Calculated properties

| crystal | space group | case | method | remark | result | experiment |
|---|---|---|---|---|---|---|
| ordered Mg₀.₂₅Zn₀.₇₅O | P2₁/m | neutral vacancy on the O sublattice (next to 6 Zn), 32-atom cell | M06-SX | - | computed widest DOS gap near the Fermi level EF 2.388 eV; computed HOMO-LUMO gap 2.388 eV | Mg0.25Zn0.75O (alloy, wurtzite, P63mc): band gap 3.8 eV (film, 300 K, optical absorption) |
| Al₃InMg₂O₈ | C2/m | Sc-on-Al substitution (4-fold site), 1 in 6 | MS0 | - | computed widest DOS gap near the Fermi level EF 4.124 eV; computed HOMO-LUMO gap 4.124 eV | - |
| Sn₂S₃ (tin sesquisulfide) | - | neutral vacancy on the Sn sublattice (6-fold site) in a sheet, 30-atom cell | HISS | - | computed widest DOS gap near the Fermi level EF 2.475 eV; computed HOMO-LUMO gap 2.475 eV | - |
| Li₂CsH₆N₃ | Cmcm | - | TASK | - | computed widest DOS gap near the Fermi level EF 4.609 eV; computed HOMO-LUMO gap 4.609 eV | - |
| ordered PbSe₀.₄Te₀.₆ | Fmmm | Au-on-Pb substitution (next to 5 Se and 1 Te), 1 in 15 | SCAN+rVV10 | - | computed widest DOS gap near the Fermi level EF 0.531 eV; computed HOMO-LUMO gap 0.000 eV | - |
| TaVO5 | Pmc21 | - | DFT-HSE06 | - | computed widest DOS gap near the Fermi level EF 2.926 eV; computed HOMO-LUMO gap 2.926 eV | - |
| CoMgF₅ | C2/c | neutral vacancy on the F sublattice (site 3 of 3), 28-atom cell | DFT-HSE06 | not the ground state; doubtful | computed widest DOS gap near the Fermi level EF 0.969 eV | - |
| Pb₇S₆Se | R3̄ | - | DFT-HSE06 | - | computed widest DOS gap near the Fermi level EF 0.873 eV; computed HOMO-LUMO gap 0.873 eV | - |